compound, symmetry, case, theory, result, observed
Sn2O3, Pmn21, -, r2SCAN+rVV10, net magnetic moment 0.00 μB per atom, -
NaO2H, Cm, -, HSE06, volume 9.9 Å³ per atom, -
BaAgP, P63/mmc, "gap: HSE06, wavelength: 589, thickness: 500", "r2SCAN with independent particles and HSE06's gap, at 589 nm", refractive index at 589 nm 4.15; birefringence at 589 nm 1.039, -
V2O5, P1, -, HSE06, calculated least direct gap 3.03 eV, "V2O5 (Pmmn): smallest direct gap = 2.3 eV (powder, diffuse reflectance)"
MoN, P63/mmc, -, r2SCAN, formation energy -0.50 eV per atom, "MoN (phase not stated): formation enthalpy = -70 kJ/mol, or -0.363 eV/atom"
KTaTe2, P63/mmc, -, HSE06+D3, net magnetic moment 0.00 μB per atom, -
Lu2Ni2Zn15, R-3m, -, r2SCAN, volume 14.7 Å³ per atom, -
Na3SnSb3Te7, R3, -, r2SCAN+rVV10, density 5.49 g/cm³; energy above competing phases -1 meV/atom; cohesive energy 2.84 eV/atom, -
CaRhIn5, P4/mmm, -, PBEsol, resistivity at 300 K of a square wire 8 nm wide 29.1 μΩ cm, -
RbInO2, I-42d, -, r2SCAN, volume 19.2 Å³ per atom, -
cubic K2SiF6, Fm-3m, -, r2SCAN, formation energy -3.42 eV per atom, formation enthalpy = -2956 kJ/mol (298 K)
YFe2SiC, Cmcm, ISPIN = 1, r2SCAN, density 6.18 g/cm³; cohesive energy 5.52 eV/atom; states at Fermi level 0.656 per eV per atom, -